DFT results

Q: What does LDA give for antimony on a lattice site in a sheet of phosphorus (P) (12.5% Sb-doped) (remark: doubtful)?
A: The ionization potential is 6.13 eV.

Task: estimate the HSE06 result for a sheet of Bi2Sb2SeTe5 (remark: doubtful).
Answer: ionization potential 5.50 eV

Task: estimate the GGA-PBEsol result for a (10-10) slab of 4H-silicon carbide in P63mc (H-passivated thin film, t = 5.3 Å).
Answer: ionization potential 5.09 eV

Task: estimate the GGA-PBE result for neutral tellurium on the selenium site in a sheet of GeSb2SeTe3 (28-site supercell) (remark: doubtful).
Answer: ionization potential 4.32 eV

In experiments on KCl (Fm-3m), the ionisation energy is 8.6 eV (slow-electron absorption).
Task: estimate the PBE+D3(BJ)-ATM result for a (110) slab of potassium chloride (KCl) (film thickness 6.8 Å).
Answer: ionization potential 5.64 eV

Task: estimate the HSE03 result for a (111) slab of cubic diamond (carbon) (H-passivated thin film, t = 10.3 Å).
Answer: ionization potential 3.99 eV

Task: estimate the GGA-PBEsol result for a (010) slab of monoclinic GeSi2N4 in P21/m (film thickness 7.4 Å).
Answer: ionization potential 5.89 eV

Q: What does GGA-PBE give for a (010) slab of orthorhombic Cs3OCl in Pnma (film thickness 9.0 Å)?
A: The ionization potential is 2.28 eV.

Task: estimate the PBE+D3 result for a (110) slab of tetragonal silicon diselenide (SiSe2) in I-42d (film thickness 12.1 Å).
Answer: ionization potential 6.02 eV

Task: estimate the LDA result for a (110) slab of c-boron nitride (film thickness 9.0 Å).
Answer: ionization potential 6.88 eV

Task: estimate the GGA-PBE result for a (11-20) slab of rhombohedral Ga3Al2Sb5 in R3m (film thickness 8.8 Å).
Answer: ionization potential 4.66 eV

Q: What does GGA-PBE give for a (100) slab of monoclinic zinc metastannate (ZnSnO3) in C2/m (film thickness 19.0 Å)?
A: The ionization potential is 6.09 eV.

Task: estimate the GGA-PBE result for a (100) slab of orthorhombic CsCNO in Pnma (film thickness 11.7 Å).
Answer: ionization potential 5.66 eV

Q: What does GGA-PBEsol give for the (010) surface of SnGeO4 in Cmmm (9.8 Å film)?
A: The ionization potential is 7.19 eV.

Measurements on AlN (P63mc) find an ionisation energy of 9.5 eV (air-exposed epitaxial film, unchanged after sputter and anneal, synchrotron ARUPS).
Q: What does HSE06@PBE give for a (10-10) slab of aluminum nitride (AlN) (film thickness 10.8 Å)?
A: The ionization potential is 6.57 eV.

Task: estimate the r²SCAN result for a sheet of 1T-PtSe2 in P-3m1 (1 layer).
Answer: ionization potential 5.93 eV